Simulation summary

DFT-HSE06 run on Cs₂CaZnF₆ (No. 164) finished: calculated minimum vertical gap between the valence and conduction bands = 7.38 eV, calculated SOC-corrected band gap = 7.37 eV
DFT-HSE06 run on KVO3 (P21/m) finished: calculated minimum vertical gap between the valence and conduction bands = 4.11 eV, calculated SOC-corrected band gap = 4.08 eV; vs experiment: KVO3 (Pbcm): band gap = 3.1 eV (powder, 295 K, diffuse reflectance)
DFT-HSE06 run on CsAgHfCl₆ (No. 163) finished: calculated minimum vertical gap between the valence and conduction bands = 4.43 eV, calculated SOC-corrected band gap = 4.37 eV, calculated direct band gap with SOC = 4.37 eV
DFT-HSE06 run on CoTi₃V₂(PO₄)₆ (No. 1) finished: calculated minimum vertical gap between the valence and conduction bands = 1.73 eV
DFT-HSE06 run on TlAg₂ICl₂ (No. 11) finished: calculated minimum vertical gap between the valence and conduction bands = 3.28 eV, calculated SOC-corrected band gap = 3.14 eV, calculated direct band gap with SOC = 3.14 eV
r2SCAN+rVV10 run on Rb₃TbAc₂Se₆ (No. 12) (remark: 4f levels left out) finished: calculated minimum vertical gap between the valence and conduction bands = 2.84 eV, calculated SOC-corrected band gap = 2.46 eV, calculated direct band gap with SOC = 2.74 eV
DFT-HSE06 run on RaPoI (Immm) finished: calculated minimum vertical gap between the valence and conduction bands = 1.33 eV, calculated SOC-corrected band gap = 0.51 eV, calculated direct band gap with SOC = 0.94 eV
DFT-HSE06 run on NbOBr₂ (No. 5) finished: calculated minimum vertical gap between the valence and conduction bands = 1.95 eV, calculated SOC-corrected band gap = 1.78 eV
GW (G₀W₀@r2SCAN) run on Cs₂PbCl₆ (No. 225) finished: calculated minimum vertical gap between the valence and conduction bands = 3.61 eV, quasi-particle pole strength at the valence band top = 0.75, Z(CBM) = 0.80, calculated SOC-corrected band gap = 3.58 eV, calculated direct band gap with SOC = 3.62 eV
DFT-HSE06 run on Cs₂InI₅ (No. 107) finished: calculated minimum vertical gap between the valence and conduction bands = 2.49 eV, calculated SOC-corrected band gap = 2.14 eV, calculated direct band gap with SOC = 2.18 eV
DFT-HSE06 run on Tl₃Y(BO₃)₂ (No. 164) finished: calculated minimum vertical gap between the valence and conduction bands = 3.54 eV, calculated SOC-corrected band gap = 3.27 eV, calculated direct band gap with SOC = 3.37 eV
DFT-HSE06 run on Hg3SeS2 (Cc) finished: calculated minimum vertical gap between the valence and conduction bands = 0.17 eV, calculated SOC-corrected band gap = 0.14 eV, calculated direct band gap with SOC = 0.14 eV
DFT-HSE06 run on Ag₂As₂O₇ (No. 15) finished: calculated minimum vertical gap between the valence and conduction bands = 2.21 eV
DFT-HSE06 run on Li4NiRuO6 (C2) finished: calculated minimum vertical gap between the valence and conduction bands = 2.56 eV
DFT-HSE06 run on Na₃LiTe₂ (No. 115) finished: calculated minimum vertical gap between the valence and conduction bands = 3.10 eV, calculated SOC-corrected band gap = 2.84 eV, calculated direct band gap with SOC = 2.84 eV
DFT-HSE06 run on Cu(PF₆)F (No. 74) finished: calculated minimum vertical gap between the valence and conduction bands = 5.08 eV
DFT-HSE06 run on CsLaGeS4 (P21/m) finished: calculated minimum vertical gap between the valence and conduction bands = 3.50 eV, calculated SOC-corrected band gap = 3.29 eV; vs experiment: CsLaGeS4 (P212121): band gap = 3.6 eV; CsLaGeS4 (orthorhombic): band gap = 3.6 eV (single crystal)
DFT-HSE06 run on MnSb₄SeS₆ (No. 12) finished: calculated minimum vertical gap between the valence and conduction bands = 1.01 eV, calculated SOC-corrected band gap = 0.88 eV
DFT-HSE06 run on olivine-type LiScSiO₄ finished: calculated minimum vertical gap between the valence and conduction bands = 6.65 eV, calculated SOC-corrected band gap = 6.65 eV
DFT-HSE06 run on Li₂Sr₅Cl₁₂ (No. 12) finished: calculated minimum vertical gap between the valence and conduction bands = 6.24 eV, calculated SOC-corrected band gap = 6.19 eV
DFT-HSE06 run on Fr₃OsH₇ (No. 42) finished: calculated minimum vertical gap between the valence and conduction bands = 2.96 eV, calculated SOC-corrected band gap = 2.84 eV, calculated direct band gap with SOC = 2.84 eV
DFT-HSE06 run on CeMn(PO₄)₂ (No. 164) finished: calculated minimum vertical gap between the valence and conduction bands = 1.15 eV
DFT-HSE06 run on Na₁₀CaSn₁₂ (No. 217) finished: calculated minimum vertical gap between the valence and conduction bands = 1.03 eV, calculated SOC-corrected band gap = 1.02 eV, calculated direct band gap with SOC = 1.03 eV
DFT-HSE06 run on C₁₄H₂₀O₃S (No. 5) finished: calculated minimum vertical gap between the valence and conduction bands = 5.17 eV, calculated SOC-corrected band gap = 5.08 eV